Computed values

| formula | symmetry | case | method | remark | result | experiment |
|---|---|---|---|---|---|---|
| trigonal WMoS3Se | P3m1 | neutral tungsten antisite on the molybdenum site (W_Mo), supercell size: 24 atoms | rVV10 | - | computed largest spacing between adjacent energy levels near the Fermi level 0.809 eV; computed energy gap between occupied and unoccupied states 0.809 eV | - |
| MgCdZnO3 | Cm | neutral H interstitial, 36-atom cell, from the pure elements | DFT (r2SCAN) | - | formation energy 0.88 eV | - |
| rhombohedral K3Au3Sb2 | R-3m | cadmium substituting for gold (Cd_Au), site fraction 1/12 | DFT (PBE) | doubtful | total spin moment ms of the cell 0.185 Bohr magnetons; highest spin magnetic moment among all atomic sites 0.008 Bohr magnetons | - |
| hexagonal gallium nitride | - | (10-10) surface plane, 8.3 Å thick layer | DFT (PBEsol) | - | surface formation energy 1.75 J m-2 | - |
| tetragonal tungsten digermanide | I4/mmm | (100) surface plane, 5.0 Å thick layer | DFT (r2SCAN) | - | average nearest-neighbor distance ⟨dNN⟩ 2.542 Å; slab thickness between the outermost nuclei 3.539 Å; shortest interatomic distance 2.380 Å | - |
| trigonal HfSn3Se8 | P-3m1 | - | PBE+D3(BJ) | - | cell volume per atom 25.4 A^3/atom | - |
| cubic gold | Fm-3m | (111) surface plane, 11.8 Å thick layer | PBEsol+D3 | doubtful: it includes the strain energy of another functional's geometry | surface formation energy 1.96 J m-2 | Au (fcc, Fm-3m): mean surface energy 1.4 J/m² |
| monoclinic Sb4Se3SI4 | Pm | - | PET-MAD-S 1.6+D3(BJ) (machine-learned potential) | - | energy relative to the composition-weighted average of SbSeI and SbSI in their Pnma forms 1.883 meV/atom | - |
| orthorhombic WMoO6 | Pmn21 | sheet, thickness of 2 layers | rVV10 | - | effective mass of electrons 0.53 m0 | - |
| tetragonal thorium diantimonide | P4/nmm | (100) surface plane, 10.9 Å thick layer | r2SCAN+rVV10 | - | density of states within about 0.2 eV of the Fermi energy 0.482 states/eV per atom | - |
| orthorhombic CoCu3 | Cmcm | (001) surface plane, 5.3 Å thick layer | DFT (PBE) | doubtful: it includes the strain energy of another functional's geometry | surface formation energy 2.04 J m-2 | - |
| L12 Cu3Au | Pm-3m | - | PET-OMAD-S (machine-learned potential) | - | cell volume per atom 12.8 A^3/atom | volume 13.08 Å³/atom (diffraction) |
| trigonal SnSi2Ge3 | P3m1 | (11-20) surface plane, d_slab = 6.1 Å, hydrogen termination | MACE-MPA-0 (machine-learned potential) | - | surface energy γ relative to the bulk crystal and gas-phase H2 0.193 J m-2 | - |
| Ta3CrTe4Se4 | - | sheet | PW91 | not the ground state | E_vac − EF 4.75 eV | - |
| trigonal In2Ga3AlN6 | P3m1 | neutral missing indium atom (v_In) (site 1 of 2), supercell size: 36 atoms | DFT (r2SCAN) | - | computed energy gap between occupied and unoccupied states 0.199 eV; computed largest spacing between adjacent energy levels near the Fermi level 0.205 eV | - |
| rhombohedral Al5PAs4 | R3m | (11-20) surface plane, 8.0 Å thick layer | MS2 | doubtful: it includes the strain energy of another functional's geometry | surface formation energy 0.90 J m-2 | - |
| SnGe | P3m1 | (11-20) surface, 6.5 Å film, hydrogen-capped | DFT (PBEsol) | - | slab thickness between the outermost non-H nuclei 4.638 Å; minimum pair distance r_min (H atoms omitted) 2.462 Å | - |
| Pb3Sn2S5 | C2/m | (010) surface, 4.2 Å film | hybrid DFT (HSE06) | - | computed band gap Eg 2.26 eV | - |
| InGaAl10N6P6 | P1 | - | DFT (PBEsol) | - | energy relative to the composition-weighted average of GaAl5N3P3 and InAl5N3P3 in their Cm forms 2.815 meV/atom | - |
| trigonal MnZnTe2 | P-3m1 | - | DFT (PBE) | - | magnetization M 1.20 μB/atom | - |
| CuAu-ordered silver indium selenide | - | neutral fluorine at an interstitial site (F_i), relative to the pure elements, supercell of 32 atoms | DFT (PBEsol) | - | formation energy -1.19 eV | - |
| orthorhombic Pt2Ge3 | Pnma | (100) surface plane, 8.2 Å thick layer | DFT (PBE) | doubtful: it includes the strain energy of another functional's geometry | surface formation energy 1.53 J m-2 | - |
| Nb2CAl MAX phase | - | neutral missing niobium atom (v_Nb), relative to the pure elements, supercell of 32 atoms | r2SCAN+SOC | doubtful: it includes the strain energy of another functional's geometry | formation energy 4.09 eV | - |
| monoclinic Cu3Al | P21/m | neutral missing copper atom (v_Cu) (next to 1 Al and 11 Cu), supercell size: 32 atoms | revPBE | - | density of states within about 0.4 eV of the Fermi energy 0.280 states/eV per atom | - |
| B2 NiAl | Pm-3m | (110) surface, 8.1 Å film | optB86b-vdW | - | density of states within about 0.2 eV of the Fermi energy 0.489 states/eV per atom | - |
| cubic Ag4BrCl3 | Pm-3m | - | B3LYP | doubtful: it includes the strain energy of another functional's geometry | energy relative to the composition-weighted average of AgCl and AgBr in their Fm-3m forms 3.534 meV/atom | - |
| InN | - | (110) film, about 11 Å thick, with Al for the outermost In | DFT (PBE) | - | ionization potential 5.24 eV | - |
| FeCoB2 | Pmn21 | (100) surface, 4.5 Å film | DFT (PBEsol) | - | average nearest-neighbor distance ⟨dNN⟩ 1.932 Å; slab thickness between the outermost nuclei 2.939 Å; shortest interatomic distance 1.799 Å | - |
| CuSn3O4 | I4mm | sheet, 1 layer | DFT-LDA | doubtful | E_vac − EF 4.75 eV | - |
| Ti2SiGe | Pmn21 | (100) surface, 7.3 Å film | DFT (PBEsol) | - | surface formation energy 1.93 J m-2 | - |
| Fe2Ga3Al3 | P2/m | Ge substituting for Ga (site 2 of 3), 1 in 12 | DFT (PBE) | - | unit cell dimension a 6.271 Å; unit cell dimension b 6.526 Å; cell length c 6.244 Å; mean dopant-site bond length (CN = 2) 2.295 Å; relative change in mean atomic volume -0.071 % | - |
| rock-salt LaTe | Fm-3m | (110) surface, 6.8 Å film | DFT-LDA | doubtful: it includes the strain energy of another functional's geometry | surface formation energy 0.83 J m-2 | - |